Computed values

HSE06 predicts that thallium lanthanum chloride (TlLa2Cl7) (space group P1, #1) has an average volume per atom of 34.8 Å3/atom.

r2SCAN+rVV10 predicts that NaO2S (space group P2/c, #13) has an average volume per atom of 14.3 Å3/atom. In experiments on it, the volume is 15.05 Å³/atom (diffraction).

r2SCAN predicts that LiYBi2 intermetallic (space group P4/nmm, #129) has an average volume per atom of 26.4 Å3/atom.

r2SCAN+rVV10 predicts that strontium vanadium oxide (SrV2O6) (space group Cmce, #64) (without spin polarization) has an average volume per atom of 15.6 Å3/atom. In the lab, SrV2O6 (Pnma) shows a volume of 12.49 Å³/atom (diffraction).

PBE0 predicts that cesium thallium indium fluoride (CsTl2InF6) (space group R3, #146) has an average volume per atom of 21.2 Å3/atom.

HSE06 predicts that CaPoF6 (space group Fm-3m) has an average volume per atom of 21.3 Å3/atom.

r2SCAN+U predicts that rubidium iron oxide (Rb3FeO4) (space group Fmm2, #42) has an average volume per atom of 19.6 Å3/atom.

r2SCAN predicts that Fe3Co8Be2Si3 (space group Pm-3m) has an average volume per atom of 10.3 Å3/atom.